Computed values

crystal; symmetry; functional; remark; magnetization M [Bohr magnetons per atom]; expt.
Fe4O5; #63; r2SCAN+rVV10; in its own antiferromagnetic order; 0.00; -
layered LiVO2; R-3m; r2SCAN; in its own antiferromagnetic order; 0.00; -
Fe2(SeO3)3; P63/m; HSE06; in its own antiferromagnetic order; 0.00; -
full-Heusler Co2MnSi; -; r2SCAN+D4; -; 1.25; saturation moment per atom = 1.23 μB (L2_1 Heusler)
O6Os2Rb; #227; B3LYP; in its own antiferromagnetic order; 0.00; -
L12 FeNi3; #221; r2SCAN; -; 1.33; saturation moment per atom = 1.2 μB (Cu3Au type, 0 K, ordered state)
AlCCr2 MAX phase; #194; r2SCAN+D3; in its own antiferromagnetic order; 0.00; -
marcasite-type CrSb2; -; BEEF-vdW; in its own antiferromagnetic order; 0.00; CrSb2 (I4/mcm): saturation moment per atom = 0.4 μB (saturation moment)
hcp Co; #194; revPBE+D3; -; 1.59; saturation moment per atom = 1.72 μB (single crystal, Magnetization curves down to 2.4 K)
beta-FeNaO2; -; vdW-DF3-opt2; in its own antiferromagnetic order; 0.00; FeNaO2 (R-3m): saturation moment per atom = 1.25 μB (in a saturating field, pulsed-field magnetization to 25 T)
pyrite-type NiSe2; #205; HSEsol; in its own antiferromagnetic order; 0.00; -
As2Mn2Zn; #164; r2SCAN+D4; in its own antiferromagnetic order; 0.00; -
D022 VPt3; I4/mmm; revPBE; in its own antiferromagnetic order; 0.00; saturation moment per atom = 0.025 μB (4.2 K, high-field magnetization to 150 kOe)
Ni31Si12; #150; PBEsol; -; 0.00; -
ErFeO3 orthoferrite; -; PBE; "in its own antiferromagnetic order; 4f moments left out"; 0.00; -
AlB2-type VB2; P6/mmm; HSE06+D3; -; 0.02; -
Gd5Si3; #193; HSEsol; -; 4.75; -
URu2Si2; I4/mmm; r2SCAN0; -; 0.54; -
CdEuGeS4; #40; PBE; in its own antiferromagnetic order; 0.00; -
CdCr2Se4 spinel; -; r2SCAN+D3; D3 may have made this false; 0.86; saturation moment per atom = 0.854 μB (spinel)
EuIn2As2; P63/mmc; r2SCAN0; in its own antiferromagnetic order; 0.00; saturation moment per atom = 1.38 μB (single crystal, in a saturating field, 2 K, magnetization isotherm)
RhTi; #123; r2SCAN+D3; in its own antiferromagnetic order; 0.00; -
A15 AuNb3; -; revTPSS; -; 0.00; -
B3Ca4GdO10; #8; PBE; in its own antiferromagnetic order; 0.00; -